Computed values

zinc-blende GaN [F-43m], (110) surface, 6.4 Å film by PBE0@PBE => ionization potential (IP) 7.07 eV [observed: GaN (P63mc): ionisation energy = 7.5 eV (p-type; sum of electron affinity and band gap)]
Sn3S4Se2 [#12], nanosheet, layer count 1 by GGA-PBE => ionization potential (IP) 6.14 eV
InGaMgO4 [R3m], (11-20) surface, 6.7 Å film by GGA-PBE => ionization potential (IP) 5.94 eV
NaBiS2 [R-3m], (11-20) surface, 4.0 Å film by HSE => ionization potential (IP) 5.38 eV
In2SeS, nanosheet, biaxially strained in-plane by -1.2% by GGA-PBEsol (remark: doubtful) => ionization potential (IP) 6.27 eV
BN [#42], nanosheet, layer count 1 by rev-vdW-DF2 => ionization potential (IP) 5.97 eV
zinc-blende CdTe [F-43m], (110) surface, 9.3 Å film by LAK => ionization potential (IP) 5.54 eV [observed: ionisation energy = 5.79 eV (single crystal, (110) face, 1x1 surface)]
cubic BAs(110) [#216], 8.5 Å thick by RPBE => ionization potential (IP) 5.12 eV
InAlS3 [Cm], sheet, 3 layers by r2SCAN+D3(BJ) (remark: doubtful) => ionization potential (IP) 6.83 eV
AgCu3O2(110) [#64], 8.8 Å thick by PBEsol+U+D3 (remark: doubtful: the cells may differ in a second way, such as a distortion that only some of them made, so their differences needn't come from the stated change) => ionization potential (IP) 5.43 eV
tetragonal BaO2 [I4/mmm], (001) surface, 3.5 Å film by PW91 => ionization potential (IP) 3.97 eV
3R-WS2 [#160], nanosheet, layer count 1 by GGA-PBE => ionization potential (IP) 5.69 eV [observed: WS2 (R3m): ionisation energy = 5.74 eV (film, 1 layer)]
KScBr4(010) [#65], 15.9 Å thick by HSE => ionization potential (IP) 7.50 eV
H-LaBO3(010), 10.3 Å thick by GGA-PBE => ionization potential (IP) 6.39 eV
InGaNAs(11-20) [#156], 7.4 Å thick by PBE+D3 => ionization potential (IP) 4.71 eV
WMoO6 [#6], nanosheet, 2 ML by rVV10 (remark: doubtful) => ionization potential (IP) 8.85 eV
B1 PbTe(001), 6.6 Å thick by RPBE => ionization potential (IP) 4.47 eV [observed: PbTe (Fm-3m): ionisation energy = 5 eV (sum of gap and electron affinity)]
SnS [Pnma], (110) surface, 9.4 Å film by DFT-LDA => ionization potential (IP) 5.26 eV [observed: SnS (Pnma): ionisation energy = 4.71 eV (single crystal, 300 K, XPS)]
SnGeO4 [Cmmm], (100) surface, 6.5 Å film by PBE+D3 => ionization potential (IP) 8.15 eV
alpha-PbO2-type GeO2 [Pbcn], (010) surface, 10.8 Å film by GGA-PBEsol => ionization potential (IP) 7.76 eV
As4P3Br3 [#8], nanosheet, layer count 1 by PBEsol+D3 (remark: doubtful) => ionization potential (IP) 5.13 eV
WMoTe4 [#12], nanosheet, layer count 1 by HSE06@PBE => ionization potential (IP) 4.86 eV
PbHgS2(11-20) [#160], 6.1 Å thick by GGA-PBEsol => ionization potential (IP) 5.42 eV
Sc2InN3(10-10) [#164], 14.0 Å thick by HSE => ionization potential (IP) 4.01 eV